Simulation summary

When a freestanding sheet of Zr$_2$Hf$_3$S$_8$Te$_2$ in Cm (1 ML) is calculated with HSE12, the calculated minimum direct energy gap is 0.947 eV. We ran HSE12 on the Pb$_2$CaTe$_3$(010) surface in Immm (slab thickness = 16.0 Å) and found that its calculated minimum direct energy gap is 2.065 eV. When the TlAgI$_2$(100) surface in I4/mcm (slab thickness = 8.2 Å) is calculated with PBEsol, the calculated minimum direct energy gap is 1.558 eV. When the SnCaBa(010) surface in Pnma (slab thickness = 7.9 Å) is calculated with HISS, the calculated minimum direct energy gap is 0.420 eV. We ran HSE06 on the Zn$_3$CdS$_4$(11-20) surface in R3m (slab thickness = 5.8 Å) and found that its calculated minimum direct energy gap is 3.363 eV. In experiments on Cd0.25Zn0.75S (alloy, P63mc), the band gap is 3.2 eV (film, optical absorption). We ran PBEsol on a (110) film of AgBSe2 (about 8 Å thick (on the ordered crystal's own axes), with Te for the outermost Se) and found that its calculated minimum direct energy gap is 1.339 eV. When the (11-20) surface of PbSnSe2 in R-3m (8.5 Å film) is calculated with LDA, the calculated minimum direct energy gap is 0.849 eV. We ran HSE06 on the CaRbCO$_3$F(11-20) surface in P-6m2 (slab thickness = 10.2 Å) and found that its calculated minimum direct energy gap is 5.431 eV. When the SnCaF$_6$(001) surface in Fm-3m (slab thickness = 12.7 Å) is calculated with HSE12s, the calculated minimum direct energy gap is 7.950 eV. When the (100) surface of Li2MgTiO4 in I-4m2 (4.0 Å film) is calculated with WC, the calculated minimum direct energy gap is 3.771 eV. When the TiZrAs$_2$Te$_2$(100) surface in Imm2 (slab thickness = 3.6 Å) is calculated with HISS, the calculated minimum direct energy gap is 0.627 eV. When InAl3P2Sb2 in P3m1 is calculated with SCAN+rVV10, the calculated minimum direct energy gap is 0.631 eV. When the alpha-lithium magnesium nitride(110) surface in F-43m (slab thickness = 3.5 Å) is calculated with TASK, the calculated minimum direct energy gap is 2.322 eV. Experiment gives bulk LiMgN (alloy, Fm-3m) a band gap of 3.3 eV. When the (010) surface of OsTe2 in Pnnm (6.4 Å film) is calculated with HSEsol, the calculated minimum direct energy gap is 0.523 eV. When the (010) surface of NaHgSe in C2/m (8.0 Å film) is calculated with r2SCAN, the calculated minimum direct energy gap is 2.036 eV. We ran LDA on the ZnCd$_4$Te$_5$(100) surface in I-4 (slab thickness = 15.2 Å) and found that its calculated minimum direct energy gap is 0.852 eV. In experiments on Cd0.8Zn0.2Te (alloy, F-43m), the optical gap is 1.57 eV (300 K, transmission cut-on energy, optical transmission).